{"compound": "B₈N₆PAs", "space_group": "Pmm2", "system": "pressurized to 3 GPa", "method": "PBE+D3(BJ)", "lattice parameter along the a axis [angstrom]": 2.683, "lattice constant b [angstrom]": 12.34, "lattice constant c [angstrom]": 4.767, "ρ [g/cm^3]": 2.908, "mean nearest-neighbour distance [angstrom]": 1.518, "shortest N nearest-neighbour distance [angstrom]": 1.354}
{"compound": "CdI2-type HfSe₂", "system": "pressurized to 1 GPa", "method": "PBE+D3(BJ)", "lattice parameter along the a axis [angstrom]": 3.695, "lattice constant c [angstrom]": 5.973, "ρ [g/cm^3]": 7.908, "mean nearest-neighbour distance [angstrom]": 2.662, "shortest Se nearest-neighbour distance [angstrom]": 2.662, "largest Se–ligand distance in the first coordination shell [angstrom]": 2.662, "expt.": "HfSe2 (CdI2 type, P-3m1) at ambient pressure: a = 3.748 Å; HfSe2 (P-3m1) at ambient pressure: density = 7.46 g/cm³"}
{"compound": "Pb₃NiTb₅", "space_group": "P6₃/mcm", "method": "DFT (PBE)", "lattice parameter along the a axis [angstrom]": 9.216, "lattice constant c [angstrom]": 6.721}
{"compound": "hcp Au", "system": "(11-20)-plane biaxial strain: +1%", "method": "DFT (PBE)", "lattice parameter along the a axis [angstrom]": 2.929, "lattice constant c [angstrom]": 4.922, "ρ [g/cm^3]": 18.17, "mean nearest-neighbour distance [angstrom]": 2.862, "shortest Au nearest-neighbour distance [angstrom]": 2.862, "largest Au–ligand distance in the first coordination shell [angstrom]": 2.986, "expt.": "unstrained Au (Fm-3m): density = 19290 kg/m³ (293 K, pure); unstrained Au (P63/mmc): a = 2.9, c = 4.88 Å (diffraction)"}
{"compound": "Sr4ZrSn3O12", "space_group": "Pmmm", "system": "at 2 GPa", "method": "DFT (r2SCAN)", "lattice parameter along the a axis [angstrom]": 4.082, "lattice constant b [angstrom]": 5.752, "lattice constant c [angstrom]": 11.51, "ρ [g/cm^3]": 6.085, "mean nearest-neighbour distance [angstrom]": 2.192, "average Sn-site bond length (6 nearest neighbors) [angstrom]": 2.030}
{"compound": "SnPb", "space_group": "F-43m", "method": "DFT (PBE)", "lattice parameter along the a axis [angstrom]": 6.864, "ρ [g/cm^3]": 6.694, "mean nearest-neighbour distance [angstrom]": 2.972}
{"compound": "SnSi₆C₇", "space_group": "I-4m2", "method": "DFT (PBE)", "lattice parameter along the a axis [angstrom]": 3.161, "lattice constant c [angstrom]": 31.47, "ρ [g/cm^3]": 3.921, "mean nearest-neighbour distance [angstrom]": 1.923, "shortest C nearest-neighbour distance [angstrom]": 1.891, "largest C–ligand distance in the first coordination shell [angstrom]": 2.130}
{"compound": "27R-SiC", "system": "(0001)-plane biaxial strain: -1%", "method": "DFT (PBEsol)", "lattice parameter along the a axis [angstrom]": 3.049, "lattice constant c [angstrom]": 68.18, "ρ [g/cm^3]": 3.275, "mean nearest-neighbour distance [angstrom]": 1.872, "shortest Si nearest-neighbour distance [angstrom]": 1.871, "largest Si–ligand distance in the first coordination shell [angstrom]": 1.892, "expt.": "unstrained SiC (27R, R3m): a = 3.079, c = 67.996 Å, density = 3.21 g/cm³"}
{"compound": "hcp Tm", "space_group": "P63/mmc", "method": "DFT (PBEsol)", "lattice parameter along the a axis [angstrom]": 3.519, "lattice constant c [angstrom]": 5.760, "ρ [g/cm^3]": 9.080, "mean nearest-neighbour distance [angstrom]": 3.519, "shortest Tm nearest-neighbour distance [angstrom]": 3.519, "largest Tm–ligand distance in the first coordination shell [angstrom]": 3.525, "expt.": "a = 3.537, c = 5.562 Å (hcp, 293 K), density = 9.332 g/cm³ (hcp, 298 K)"}
{"compound": "Cu5NiSn2", "space_group": "Pmm2", "system": "-1.2% uniaxial strain along [001]", "method": "DFT (r2SCAN)", "lattice parameter along the a axis [angstrom]": 4.311, "lattice constant b [angstrom]": 5.363, "lattice constant c [angstrom]": 4.742, "ρ [g/cm^3]": 9.297, "mean nearest-neighbour distance [angstrom]": 2.602, "shortest Cu nearest-neighbour distance [angstrom]": 2.560}
{"compound": "Mn2IrCu", "space_group": "Pmmm", "system": "-1.2% uniaxial strain along [100]", "method": "DFT (PBE)", "lattice parameter along the a axis [angstrom]": 2.692, "lattice constant b [angstrom]": 3.692, "lattice constant c [angstrom]": 5.243, "ρ [g/cm^3]": 11.65, "mean nearest-neighbour distance [angstrom]": 2.598, "shortest Mn nearest-neighbour distance [angstrom]": 2.575}
{"compound": "LaSVO6", "space_group": "C2/c", "method": "PBE+U", "lattice parameter along the a axis [angstrom]": 5.080, "lattice constant b [angstrom]": 8.560, "lattice constant c [angstrom]": 10.10, "interaxial angle β in the conventional cell [°]": 91.10}